Computed values

When α-quartz O2Si is calculated with HSE06@PBE, the computed Eg^dir is 7.988 eV. Measurements on O2Si (P42/mnm) find an optical gap of 8.75 eV (single crystal, 290 K, optical absorption threshold).
We ran r²SCAN on ordered Sn0.25Si0.75 (space group Fmm2, orthorhombic) and found that its lattice parameter a is 4.024 angstrom, its lattice parameter b is 9.640 angstrom, its unit cell dimension c is 10.18 angstrom, its density is 3.414 g cm⁻³, its mean NN distance is 2.418 angstrom and its shortest bond length from Si to its first coordination sphere is 2.373 angstrom.
When CrB-type BNb is calculated with PBEsol, the volume is 11.2 Å3/atom. Experiment gives it a volume of 11.39 Å³/atom (diffraction).
We ran r²SCAN on α-GeTe and found that its heat of formation is -0.03 eV/atom. In experiments on it, the formation enthalpy is -32.64 kJ/mol (298 K).
We ran PET-MAD-S 1.6 (machine-learned potential) on AlCuTi2 (space group I4/mmm, tetragonal) and found that its compression modulus is 119 GPa.
When AlAs2Sc (space group P-4m2, tetragonal) is calculated with PBE, the volume is 26.2 Å3/atom.
When rock-salt NZr (space group Fm-3m, cubic) (-3% (001) biaxial strain) is calculated with PBE, the volume is 11.6 Å3/atom. Experiment gives unstrained NZr (Fm-3m) a volume of 11.99 Å³/atom (diffraction).
When diamond (C) (+0.8% (001) biaxial strain) is calculated with PBEsol, the volume is 5.7 Å3/atom. Measurements on unstrained C (Fd-3m) find a volume of 5.67 Å³/atom (323 K, diffraction).
We ran PBEsol on CHf2Ru (space group P63/mmc, hexagonal) and found that its volume is 14.8 Å3/atom.
We ran PBEsol on HfTiN2 (space group P-6m2) and found that its resistivity ρ at 300 K is 18.0 μΩ cm.
When AgAl2Ti (space group P4/mmm, tetragonal) is calculated with PW91, the volume is 16.4 Å3/atom.
We ran PET-OMat-S (machine-learned potential) on C2HfTa (space group P4/mmm, tetragonal) and found that its volume is 11.8 Å3/atom.
We ran MACE-MPA-0 (machine-learned potential) on Cu3Ni3Sn2 (space group P-6m2, hexagonal) and found that its volume is 13.6 Å3/atom.
We ran PET-OMat-S (machine-learned potential) on rock-salt SeY and found that its G_VRH is 17.05 GPa, its polycrystalline Young's modulus (Hill) is 47.52 GPa, its elastic tensor component C11 is 179.3 GPa, its elastic tensor component C12 is 22.34 GPa, its elastic tensor component C44 is 1.20 GPa and its νH is 0.394.
When NTiW (space group P3m1, trigonal) is calculated with PET-OMat-S (machine-learned potential), the lowest ω_opt(Γ) (< 0 if imaginary) is 145.8 cm⁻¹.
We ran SevenNet-l3i5 (machine-learned potential) on tetragonal Pt2Si (under +3.38% shear between [100] and [001]) (remark: doubtful: this method may have relaxed the cell to another structure than the given one) and found that its strain energy per atom is 1.645 meV per atom and its τ is 0.999 GPa.